PET-OMAD-S+D3(BJ) (machine-learned potential) predicts that kesterite-type Cu2ZnSnSe4 (+1.5% [110]/[001] shear strain) (remark: without LO-TO splitting) has an ω_max(Γ) of 233 1/cm. Experiment gives unstrained Cu2ZnSnSe4 (I-4) a highest zone-centre phonon of 236 cm⁻¹ (powder, Raman).